{"formula": "Ag2Mg", "sg": "Immm, No. 71", "case": "uniaxially strained by -2.25% along [001], zero transverse strain", "xc": "LDA", "remark": "without LO-TO splitting", "top optical phonon [cm-1]": 256}
{"formula": "AlGaTi6C2", "sg": "P4/mmm, No. 123", "xc": "PBEsol", "remark": "without LO-TO splitting", "top optical phonon [cm-1]": 716}
{"formula": "Si2N2O", "sg": "Cmc21", "case": "+1% uniaxial strain along [001]", "xc": "PBE", "remark": "without LO-TO splitting", "top optical phonon [cm-1]": 1042}
{"formula": "CuAu-I ordered In0.5Ga0.5As", "sg": "P-4m2, No. 115", "case": "uniaxial strain ∥ [110]: -1.5%", "xc": "PBE+D3(BJ)", "remark": "without LO-TO splitting", "top optical phonon [cm-1]": 246}
{"formula": "ordered WTe0.5Se1.5", "case": "two-dimensional (2D) nanosheet", "xc": "PBE", "remark": "without LO-TO splitting", "top optical phonon [cm-1]": 287}
{"formula": "omeiite (OsAs2)", "sg": "Pnnm, No. 58", "case": "under biaxial strain of +1% in the (010) plane", "xc": "LDA", "remark": "without LO-TO splitting", "top optical phonon [cm-1]": 319}
{"formula": "BiRbK2I6", "sg": "Fm-3m, No. 225", "xc": "PBEsol", "remark": "without LO-TO splitting", "top optical phonon [cm-1]": 128}
{"formula": "In3P2As", "sg": "Imm2, No. 44", "xc": "PBE", "remark": "without LO-TO splitting", "top optical phonon [cm-1]": 309}
{"formula": "tantalum pentoxide", "sg": "Pbam, No. 55", "case": "under biaxial strain of -2% in the (001) plane", "xc": "PBEsol", "remark": "without LO-TO splitting", "top optical phonon [cm-1]": 1025}
{"formula": "InSc2YN4", "sg": "I-4m2, No. 119", "case": "uniaxial strain ∥ [001]: -2%", "xc": "PBEsol", "remark": "without LO-TO splitting", "top optical phonon [cm-1]": 561}
{"formula": "rocksalt titanium nitride", "sg": "Fm-3m, No. 225", "case": "uniaxial strain ∥ [001]: +2%", "xc": "MEAM (force field)", "remark": "without LO-TO splitting", "top optical phonon [cm-1]": 493}
{"formula": "LaY4N5", "sg": "R-3m", "case": "+2% biaxial strain in the (0001) plane, other dimensions held", "xc": "PET-MAD-S 1.6 (machine-learned potential)", "remark": "without LO-TO splitting", "top optical phonon [cm-1]": 527}
{"formula": "zinc germanium nitride", "sg": "R3m, No. 160", "xc": "PET-OMAD-S+D3(BJ) (machine-learned potential)", "remark": "without LO-TO splitting", "top optical phonon [cm-1]": 780, "expt.": "ZnGeN2 (Pna21): highest zone-centre phonon 785.9 cm⁻¹ (single crystal, polarized micro-Raman)"}
{"formula": "BiInCuNi2", "sg": "P3m1, No. 156", "xc": "SevenNet-0 (machine-learned potential)", "remark": "without LO-TO splitting", "top optical phonon [cm-1]": 208}
{"formula": "NbTaCs2O6", "sg": "P4/mmm, No. 123", "xc": "LDA", "remark": "without LO-TO splitting", "top optical phonon [cm-1]": 691}
{"formula": "sodium ferrate", "sg": "Cmcm, No. 63", "case": "under biaxial strain of -1.6% in the (001) plane", "xc": "PBE", "remark": "without LO-TO splitting", "top optical phonon [cm-1]": 880}